{"formula": "LaYAl2O6", "sg": "#44", "xc": "r2SCAN meta-GGA", "calculated smallest valence-to-conduction band gap at the same k-point [eV]": 4.671}
{"formula": "CdGa2S4", "sg": "#227", "case": "at the lattice parameters of CdIn2S4", "xc": "DFT (PBEsol)", "directional harmonic mean hole mass ⟨1/mh*⟩⁻¹ [m_e]": 0.775, "expt.": "unstrained CdGa2S4 (I-4): hole mass = 0.59 m_e (single crystal, 10 K, analysis of measured exciton spectra)"}
{"formula": "ordered In0.25Ga0.25Al0.5P", "sg": "#160", "case": "under biaxial strain of +1.5% in the (10-10) plane, other dimensions fixed", "xc": "DFT (PBEsol)", "average nearest-neighbor distance ⟨dNN⟩ [Å]": 2.405, "min. Al–1NN distance [Å]": 2.378, "distance from aluminum to the furthest atom in its first coordination sphere [Å]": 2.419}
{"formula": "BiTaTe4", "sg": "#187", "xc": "PET-OMat-S (machine-learned potential)", "remark": "doubtful: it includes the strain energy of another functional's geometry", "formation energy per atom [eV atom⁻¹]": -0.07}